Computed values

Crystal & Symmetry & System & Method & Remark & Result & experiment \\
\hline
Fe3Ni7 & C2/m & - & HSE06 & doubtful: it includes the strain energy of another functional's geometry & heat of formation -0.22 eV/atom & - \\
PbMg$_{2}$Se$_{2}$Te & Immm & - & r2SCAN & - & density 5.789 g cm⁻³; average nearest-neighbor distance 2.787 Å; lattice constant a 4.070 Å; b lattice parameter 6.128 Å; lattice constant c 12.45 Å; average distance from the Mg site to its 6 nearest neighbors 2.914 Å & - \\
C$_{20}$H$_{28}$Br$_{2}$O$_{4}$ & P2$_{1}$/c & at 4 GPa & r2SCAN & - & calculated VBM–CBM gap 3.91 eV & - \\
W$_{3}$MoO$_{12}$ & Pmmm & -1.6% biaxial strain in the (010) plane & PBEsol & doubtful & harmonic mean of the directional hole effective masses 1.668 mₑ & - \\
TaWMoS6 & Cm & -1% biaxial strain in the (001) plane & r²SCAN+D3(BJ) & - & V/N 17.9 Å^3/atom & - \\
Zn2CdS3 & Cmc21 & - & r2SCAN & - & V/N 21.4 Å^3/atom & - \\
GaSH & P1 & - & rev-vdW-DF2 & - & heat of formation -0.49 eV/atom & - \\
InSb$_{4}$Al$_{2}$N$_{7}$ & R3m & - & PBEsol & - & N(E) within ~0.4 eV of E$_{F}$ 0.274 states/eV per atom & - \\
magnesium hexafluorogermanate (MgGeF$_{6}$) & P-31c & - & r2SCAN & - & strong optical absorption onset E$_{onset}$ at 10 μm⁻¹ 7.731 eV; R(589 nm) 2.966 %; 589 nm refractive index 1.416; extinction coefficient κ (λ = 589 nm) 0.000; 193 nm refractive index 1.525; extinction coefficient κ (λ = 193 nm) 0.000 & - \\
Mn$_{3}$Fe$_{4}$Co & P2/m & at 10 GPa & MACE-MPA-0 (machine-learned potential) & - & V/N 10.5 Å^3/atom & - \\
C$_{3}$H$_{3}$N$_{7}$S$_{3}$ & P-1 & at 1.5 GPa & r²SCAN+rVV10 & - & V/N 12.3 Å^3/atom & - \\
Sn$_{4}$SiGe$_{3}$ & R3m & +0.75% uniaxial strain along [0001] & r2SCAN & - & V/N 28.6 Å^3/atom & - \\
MoTaNb₄Zr₂Ge₄ & I4mm, no. 107 & - & optB88-vdW & doubtful: it includes the strain energy of another functional's geometry & heat of formation -0.35 eV/atom & - \\
Nb3Si5C8 & P3m1 & at 4 GPa & r2SCAN & - & lattice constant a 3.163 Å; lattice constant c 21.45 Å; density 4.602 g cm⁻³; average nearest-neighbor distance 1.925 Å; shortest Nb–neighbor distance in the first coordination shell 2.020 Å; longest Nb–neighbour distance in the first coordination sphere 2.197 Å & - \\
Ni$_{6}$Ga$_{2}$In & C2/m & - & PBEsol & without LO-TO splitting & highest optical phonon frequency at Γ 261 1/cm & - \\
PtCu$_{5}$In$_{4}$ & P3m1 & - & HSE06 & doubtful & N(E) within ~0.2 eV of E$_{F}$ 0.316 states/eV per atom & - \\
EuCu$_{2}$Si$_{2}$ & I4/mmm & at 4 GPa & PBEsol & - & net magnetization 1.33 μ_B/atom & - \\
MgSn2Zn3O6 & P4mm & - & HSE06+D3(BJ) & - & strong optical absorption onset E$_{onset}$ at 10 μm⁻¹ 3.785 eV; R(589 nm) 13.24 %; 589 nm refractive index 2.144; extinction coefficient κ (λ = 589 nm) 0.000; 193 nm refractive index 2.081; extinction coefficient κ (λ = 193 nm) 0.809 & - \\
ScIr$_{2}$Cd & Fm-3m & - & PET-OMat-S (machine-learned potential) & - & heat of formation -0.37 eV/atom & - \\
Ga$_{5}$Al$_{3}$PSb$_{7}$ & Pmm2 & - & PBEsol & doubtful: the gap is so narrow that the bands may be inverted & harmonic mean of the directional hole effective masses 0.080 mₑ & - \\
Sc6AlN7 & I4/mmm & - & HSE06 & - & calculated VBM–CBM gap 0.98 eV & - \\
CuGa2Te4 & Ama2 & - & PBEsol & - & V/N 28.1 Å^3/atom & - \\
Ti$_{7}$Ni$_{6}$ & R-3m & - & PBEsol & - & lowest zone-center optical phonon frequency (negative if imaginary) 88.70 1/cm & - \\
NaBeAs & P6$_{3}$/mmc & - & r2SCAN & - & V/N 18.7 Å^3/atom & volume = 18.85 Å³/atom (diffraction) \\